Crystal  Space group  measured  Method  Remark  Result
In6Sb5N  P31m  -  MACE-MPA-0 (machine-learned potential)  -  single-crystal elastic constant C44 19.00 GPa; isotropic Poisson ratio (VRH) 0.321; speed of sound (longitudinal, polycrystalline) 3.581 km s⁻¹; isotropic aggregate VS 1.840 km s⁻¹; θD^el 194.4 K
Pb2TiVO6  P4/mmm  -  PET-OMat-S (machine-learned potential)  -  single-crystal elastic constant C44 89.59 GPa
InGaAlP3  P3m1  -  GFN1-xTB (tight binding)  -  single-crystal elastic constant C44 28.68 GPa; isotropic Poisson ratio (VRH) 0.299; Vickers hardness predicted by an empirical model 4.990 GPa; speed of sound (longitudinal, polycrystalline) 5.623 km s⁻¹; isotropic aggregate VS 3.010 km s⁻¹; θD^el 351.4 K
Ta4VC5  R-3m  -  PET-OMat-S (machine-learned potential)  -  single-crystal elastic constant C44 213.9 GPa; isotropic Poisson ratio (VRH) 0.252; speed of sound (longitudinal, polycrystalline) 6.561 km s⁻¹; isotropic aggregate VS 3.779 km s⁻¹; θD^el 565.0 K
Ge2SSe  R-3m  -  GGA-PBE  -  single-crystal elastic constant C44 61.90 GPa; isotropic Poisson ratio (VRH) 0.198; speed of sound (longitudinal, polycrystalline) 4.947 km s⁻¹; isotropic aggregate VS 3.036 km s⁻¹; θD^el 359.6 K
Ba4Zr3SnO12  P4/mmm  -  MACE-MPA-0 (machine-learned potential)  -  single-crystal elastic constant C44 76.96 GPa; isotropic Poisson ratio (VRH) 0.256; speed of sound (longitudinal, polycrystalline) 6.433 km s⁻¹; isotropic aggregate VS 3.686 km s⁻¹; θD^el 491.6 K
ZnMnS2  R3m  -  SevenNet-0 (machine-learned potential)  not the ground state  single-crystal elastic constant C44 17.99 GPa; isotropic Poisson ratio (VRH) 0.355; speed of sound (longitudinal, polycrystalline) 5.025 km s⁻¹; isotropic aggregate VS 2.385 km s⁻¹; θD^el 288.8 K
Ca2BrI3  P3m1  -  SevenNet-l3i5+D3(BJ) (machine-learned potential)  -  single-crystal elastic constant C44 4.37 GPa; isotropic Poisson ratio (VRH) 0.298
HfNbC2  P4/mmm  -  PET-OMat-S (machine-learned potential)  -  single-crystal elastic constant C44 154.3 GPa; isotropic Poisson ratio (VRH) 0.219; speed of sound (longitudinal, polycrystalline) 6.939 km s⁻¹; isotropic aggregate VS 4.161 km s⁻¹; θD^el 599.9 K
LaIn6  P4/nbm  -  MACE-MPA-0 (machine-learned potential)  -  single-crystal elastic constant C44 10.93 GPa; isotropic Poisson ratio (VRH) 0.379; speed of sound (longitudinal, polycrystalline) 2.984 km s⁻¹; isotropic aggregate VS 1.318 km s⁻¹; θD^el 146.1 K
Pb7S2Se5  R-3m  -  MACE-MPA-0 (machine-learned potential)  -  single-crystal elastic constant C44 32.40 GPa
MgCo6Ga6  P6/mmm  -  SevenNet-l3i5 (machine-learned potential)  -  single-crystal elastic constant C44 42.48 GPa
Ga2AlAs3  P3m1  -  GFN1-xTB (tight binding)  -  single-crystal elastic constant C44 25.21 GPa; isotropic Poisson ratio (VRH) 0.289; Vickers hardness predicted by an empirical model 4.262 GPa; speed of sound (longitudinal, polycrystalline) 4.514 km s⁻¹; isotropic aggregate VS 2.460 km s⁻¹; θD^el 286.4 K
ZrMoN2  R-3m  -  MACE-MPA-0 (machine-learned potential)  -  single-crystal elastic constant C44 125.5 GPa; isotropic Poisson ratio (VRH) 0.360; speed of sound (longitudinal, polycrystalline) 6.339 km s⁻¹; isotropic aggregate VS 2.966 km s⁻¹; θD^el 442.9 K
strontium disilicide (SrSi2)  R-3m  SrSi2 (P4332): Debye temperature = 380 K (polycrystal, from elastic constants, quoted from Hashimoto et al.)  MACE-MPA-0 (machine-learned potential)  -  single-crystal elastic constant C44 30.10 GPa; isotropic Poisson ratio (VRH) 0.248; speed of sound (longitudinal, polycrystalline) 5.633 km s⁻¹; isotropic aggregate VS 3.262 km s⁻¹; θD^el 370.5 K
Cd4SSe2Te  P3m1  -  SevenNet-0 (machine-learned potential)  -  single-crystal elastic constant C44 10.46 GPa; isotropic Poisson ratio (VRH) 0.375; speed of sound (longitudinal, polycrystalline) 3.300 km s⁻¹; isotropic aggregate VS 1.477 km s⁻¹; θD^el 158.7 K